At the DFT (r2SCAN) level, a neutral Br vacancy in a sheet of CdMn2Br6 (36-atom cell) shows a conduction band minimum below the vacuum level of 3.6 eV. According to revTPSS, V4MoCr3 in Pmmm has a density of states within about 0.4 eV of the Fermi energy of 0.987 states/eV per atom. According to r2SCANh, Ni3Se4O10Cl2 in C2/m (remark: not the ground state) has a calculated largest spacing between adjacent energy levels near the Fermi level of 4.055 eV, a calculated electronic gap between occupied and empty levels of 4.055 eV and a maximum atom-resolved spin moment of 1.726 Bohr magnetons. According to BEEF-vdW, the (100) face of ZrTa2N in P4/nmm (4.9 Å film) (remark: doubtful: it includes the strain energy of another functional's geometry) has a surface energy of 2.5 J/m^2. According to DFT-PBEsol, Cu2HgSiS2Te2 in P1 has an atomic volume of 23 Å^3/atom. At the DFT (r2SCAN) level, the (010) surface of LaCoAl in C2/m (8.9 Å film) shows a ⟨dNN⟩ of 2.392 angstrom, a distance between the top and bottom atomic planes of the slab of 7.048 angstrom and a closest atom–atom distance of 2.332 angstrom. According to hybrid DFT (HSE06), an indium-for-mercury substitution (site 1 of 3) in Hg5Zn2Te7 in F222 (1 in 10) (remark: doubtful: it includes the strain energy of another functional's geometry) has a substitution energy E_sub of 0.4 eV. According to DD-PBE0, a lutetium-for-tantalum substitution in Zn3Ta2O8 in C2/c (1 in 4) has a calculated largest spacing between adjacent energy levels near the Fermi level of 4.211 eV, a calculated electronic gap between occupied and empty levels of 0.000 eV, a total magnetization of the cell of 2 Bohr magnetons and a maximum atom-resolved spin moment of 0.653 Bohr magnetons. Experimentally, undoped Zn3Ta2O8 (C2/c) has a band gap of 4.5 eV (powder, UV-Vis diffuse reflectance). According to MACE-MPA-0 (machine-learned potential), the (100) face of Pb3Sn2SSe4 in I4/mmm (8.5 Å film) has a surface energy of 0.2 J/m^2. At the DFT-PBEsol level, a titanium-for-niobium substitution in Nb2Ru6B in Fm-3m (1 in 8) (remark: doubtful: the average over energy may be far from the value at the Fermi level itself, and can even change the other way) shows a density of states within about 0.4 eV of the Fermi energy of 0.763 states/eV per atom. At the DFT-PBEsol level, the (100) face of SrMgZn2F8 in Cmmm (10.1 Å film) shows a surface energy of 0.6 J/m^2. According to DFT (LDA), chalcopyrite CdSiSb2 has a ΔHf of 0.1 eV/atom.